First-principles data

At the DFT-HSE06 level, Ce2YN3 (#71) shows a max abs(m) in Ce atomic spheres of 0.85 Bohr magnetons.
At the DFT-HSE06 level, AgCrMo2O8 (#164) shows a max abs(m) in Cr atomic spheres of 2.40 Bohr magnetons.
At the DFT-HSE06 level, Cu2(PO4)F (#15) shows a max abs(m) in Cu atomic spheres of 0.80 Bohr magnetons.
At the DFT-HSE06 level, TlAg2MoCl8 (#2) shows a max abs(m) in Mo atomic spheres of 2.07 Bohr magnetons.
According to DFT-HSE06, C6H6Cl2CuN4 (#4) has a max abs(m) in Cu atomic spheres of 0.70 Bohr magnetons.
According to DFT-HSE06, Zn2Ni3SbO8 (#166) has a max abs(m) in Ni atomic spheres of 1.53 Bohr magnetons.
At the DFT-HSE06 level, BaSr7Co2Fe6O24 (#38) shows a max abs(m) in Fe atomic spheres of 3.46 Bohr magnetons, a max abs(m) in Co atomic spheres of 2.94 Bohr magnetons and a max abs(m) in O atomic spheres of 0.28 Bohr magnetons.
According to DFT-HSE06, CsFe2Cl8 (C2/m) has a max abs(m) in Fe atomic spheres of 3.85 Bohr magnetons and a max abs(m) in Cl atomic spheres of 0.15 Bohr magnetons.
At the DFT-HSE06 level, C2H9CoNO7P2 (#2) shows a max abs(m) in Co atomic spheres of 2.63 Bohr magnetons.
According to DFT-HSE06, K2U3TaO12 (#12) has a max abs(m) in U atomic spheres of 0.87 Bohr magnetons.
At the DFT-HSE06 level, Sr4CuMn2O9 (#1) shows a max abs(m) in Mn atomic spheres of 2.57 Bohr magnetons and a max abs(m) in Cu atomic spheres of 0.69 Bohr magnetons.
At the DFT-HSE06 level, monoclinic ferric arsenate shows a max abs(m) in Fe atomic spheres of 3.94 Bohr magnetons and a max abs(m) in O atomic spheres of 0.12 Bohr magnetons. When FeAsO4 (P21/c) is measured, the ordered moment is 4.01 μB (for Fe, 4.2 K, time-of-flight neutron powder diffraction).
According to DFT-HSE06, Ni3Rh3S8 (R-3m) has a max abs(m) in Ni atomic spheres of 1.32 Bohr magnetons.
At the DFT-HSE06 level, FeInVF6 (C2) shows a max abs(m) in Fe atomic spheres of 3.46 Bohr magnetons and a max abs(m) in V atomic spheres of 1.54 Bohr magnetons.
According to DFT-HSE06, Cu2CoMn3(PO4)6 (P1) has a max abs(m) in Mn atomic spheres of 3.27 Bohr magnetons, a max abs(m) in Co atomic spheres of 3.11 Bohr magnetons, a max abs(m) in Cu atomic spheres of 0.81 Bohr magnetons and a max abs(m) in O atomic spheres of 0.11 Bohr magnetons.
At the DFT-HSE06 level, BaSr7Cu2Co6O24 (#38) shows a max abs(m) in Co atomic spheres of 2.49 Bohr magnetons, a max abs(m) in Cu atomic spheres of 0.55 Bohr magnetons and a max abs(m) in O atomic spheres of 0.13 Bohr magnetons.
According to DFT-HSE06, Na3Cd2PdO6 (#12) has a max abs(m) in O atomic spheres of 0.33 Bohr magnetons.
According to DFT-HSE06, LaUMoO6 (#163) has a max abs(m) in Mo atomic spheres of 1.60 Bohr magnetons.
According to DFT-HSE06, BaCuTeO6 (#149) has a max abs(m) in Cu atomic spheres of 0.50 Bohr magnetons and a max abs(m) in O atomic spheres of 0.22 Bohr magnetons.
According to DFT-HSE06, Ca2GaMoO6 (#14) has a max abs(m) in Mo atomic spheres of 0.51 Bohr magnetons.
According to DFT-HSE06, LiNiPaO4 (#74) has a max abs(m) in Ni atomic spheres of 1.69 Bohr magnetons.
According to DFT-HSE06, KLi3Fe(C2O4)3 (#15) has a max abs(m) in Fe atomic spheres of 3.51 Bohr magnetons.
At the DFT-HSE06 level, Li4MnPtO6 (#5) shows a max abs(m) in Mn atomic spheres of 2.68 Bohr magnetons.
At the DFT-HSE06 level, SnTaV2O8 (#65) shows a max abs(m) in V atomic spheres of 1.48 Bohr magnetons.